Simulation summary

Within TM, CsFeF6 (space group #166) is found to have a largest atomic spin magnetic moment of 2.333 μ_B.
Within HSE12s, NaNiO2 (space group #14) (+4.5% shear strain between [100] and [010]) is found to have a largest atomic spin magnetic moment of 0.989 μ_B, an energy difference ΔE with respect to the unstrained lattice of 4.026 meV per atom and a shear stress of 3.008 GPa. In the lab, unstrained NaNiO2 (monoclinic Jahn-Teller distorted layered structure, C2/m) shows an ordered moment of 1 μB (powder, for Ni, neutron diffraction).
La2CoNiO6 (space group #148) was studied in mBEEF, where its largest atomic spin magnetic moment equals 1.493 μ_B.
Within r²SCANh, Na2AuCoO4 (space group #6) is found to have a largest atomic spin magnetic moment of 1.707 μ_B.
MnO (space group Cmc21) (-3% biaxial strain in the (001) plane, other dimensions held) was studied in r²SCAN+rVV10, where its largest atomic spin magnetic moment equals 3.955 μ_B, its energy difference ΔE with respect to the unstrained lattice equals 17.80 meV per atom and its average in-plane stress (σ_xx + σ_yy)/2 (tensile > 0) equals -7.852 GPa. When unstrained MnO (Fm-3m) is measured, the ordered moment is 4.79 μB (for Mn).
Within PBEsol+SOC, Tl2MnSnS4 (space group #121) is found to have a largest atomic spin magnetic moment of 4.210 μ_B and a maximum absolute site-resolved orbital moment m_orb of 0.005 μ_B.
Ba2CrTaSO5 (space group #107) was studied in LAK (remark: not the ground state), where its largest atomic spin magnetic moment equals 2.843 μ_B.
ilmenite-type NiTiO3 was studied in PBEsol+SOC (remark: not the ground state), where its largest atomic spin magnetic moment equals 1.512 μ_B and its maximum absolute site-resolved orbital moment m_orb equals 0.148 μ_B. Measurements on NiTiO3 (R-3) find an ordered moment of 2.25 μB (powder, for Ni, neutron diffraction).